Calculated properties

HgTl<sub>3</sub>Br<sub>5</sub> [I4/mcm, no. 140] | r²SCAN+rVV10 | net magnetic moment μ: 0.0 Bohr magnetons per atom
AgBa<sub>2</sub>LiAs<sub>2</sub> [P-6m2, no. 187] | PBE | density of states effective mass of holes m<sub>dh</sub>: 0.505 mₑ | splitting between the top two valence bands at the VBM: 0.00 eV
NbTaBaO<sub>6</sub> [P-3, no. 147] | PBEsol | calculated E<sub>g</sub>^dir: 4.05 eV
AgYTe<sub>2</sub> [P3m1, no. 156] | r²SCAN+rVV10 | mean atomic volume: 31 Å³/atom
TlCdYCa [F-43m, no. 216] | PBEsol | square-wire resistivity ρ (w = 8 nm, T = 300 K): 37.2 μΩ cm
Cd(HCO<sub>2</sub>)(OH) [Pmn2<sub>1</sub>, no. 31] | r2SCAN | mean atomic volume: 10 Å³/atom
Ta<sub>3</sub>Sb<sub>2</sub> [R-3m, no. 166] | PET-OMAD | (∂P/∂T)_V at room temperature (MLIP): 2.88 MPa/K
VO2F [Pnma] | r²SCAN+rVV10 | crystal density: 3.60 g/cc | decomposition energy (negative if stable): 8 meV per atom | cohesion energy: 5.54 eV atom⁻¹
ordered K<sub>0.5</sub>Li<sub>0.5</sub>BiO<sub>2</sub> [C2, no. 5] | rev-vdW-DF2 | net magnetic moment μ: 0.0 Bohr magnetons per atom
VCu<sub>3</sub>O<sub>4</sub> [I-42m, no. 121] | r²SCAN+rVV10 | net magnetic moment μ: 0.0 Bohr magnetons per atom
CrLi<sub>2</sub>O<sub>3</sub> [Cmc2<sub>1</sub>, no. 36] | r²SCAN+U | mean atomic volume: 11 Å³/atom
Ti<sub>2</sub>Cr<sub>2</sub>CN<sub>3</sub> [R-3m, no. 166] | r2SCAN | site magnetic moment (max.): 2.35 μB | saturation magnetisation μ_0M_s: 0.00 T | absolute value of the spin polarization at E<sub>F</sub>: 0.0 % | energy of the lowest non-ferromagnetic order relative to the ferromagnetic state: -107 meV per magnetic atom
Ga3Al [Cm] | r²SCAN+rVV10, from the Fermi surface | direction-averaged plasma frequency: 4.40 eV
MoIn<sub>6</sub>O<sub>12</sub> [R-3, no. 148] | r2SCAN | ε<sub>inf</sub>: 5.20 | frequency of the softest optical mode at the Brillouin-zone center: 68 cm⁻¹ | highest zone-centre phonon wavenumber with the longitudinal-optical (LO) correction: 782 cm⁻¹
PdSr<sub>2</sub>LiH<sub>5</sub> [Pmmm, no. 47] | r2SCAN | r2SCAN square-wire resistivity ρ (w = 8 nm, T = 300 K): 49.0 μΩ cm
Ni<sub>2</sub>SrLi<sub>2</sub>Si<sub>2</sub> [R-3m, no. 166] | r2SCAN | crystal density: 3.84 g/cc | cohesion energy: 3.71 eV atom⁻¹ | DOS at E<sub>F</sub>: 0.582 per eV per atom
CdSb<sub>2</sub>Po<sub>2</sub>Br<sub>4</sub> [P3m1, no. 156] | r²SCAN with spin-orbit coupling | r2SCAN spin splitting at the valence band maximum: 126 meV | r2SCAN-calculated Rashba SOC parameter α of the VB edge: 1.96 eV Å | uniaxial share of the spin texture around the valence band maximum, calculated with r2SCAN: 50 % | overall weight of one spin axis in the VB-edge spin texture with the r2SCAN meta-GGA: 50 % | CB-edge spin splitting Δ<sub>c</sub> from r2SCAN: 11 meV
GaTlNH [P3m1, no. 156] | HSE06+D3 | crystal density: 7.97 g/cc | decomposition energy (negative if stable): 228 meV per atom
Bi<sub>3</sub>Ac<sub>2</sub>LaTe<sub>2</sub> [I4/mmm, no. 139] | r2SCAN | ΔE<sub>f</sub>: -1.4 eV atom⁻¹
Na2MgGeS4 [I-4] | the Bethe-Salpeter equation (on r²SCAN's bands) | BSE binding energy of the lowest singlet exciton: 0.957 eV | first bright exciton energy above S<sub>1</sub>: 342 meV | total oscillator strength of the lowest bright exciton: 1.54 per nm³ | oscillator strength of the first bright exciton along its strongest polarization direction: 4.6 per nm³ | singlet–triplet energy gap ΔE<sub>ST</sub>: 314.6 meV
YbIrIn5 [P4/mmm] | the Hubbard-I limit (on PBEsol, with multiplets scaled to measurement) | valence state of the f-block ion (Hubbard-I limit): 2
CoLi<sub>2</sub>N [P6/mmm, no. 191] | r2SCAN | site magnetic moment (max.): 1.44 μB | saturation magnetisation μ_0M_s: 0.00 T | absolute value of the spin polarization at E<sub>F</sub>: 0.0 % | energy of the lowest non-ferromagnetic order relative to the ferromagnetic state: -394 meV per magnetic atom
Nb<sub>4</sub>AgLaO<sub>12</sub> [Pm, no. 6] | r2SCAN | net magnetic moment μ: 0.0 Bohr magnetons per atom
ordered InSe<sub>0.5</sub>S<sub>0.5</sub> [R-3m, no. 166] | r2SCAN | mean atomic volume: 24 Å³/atom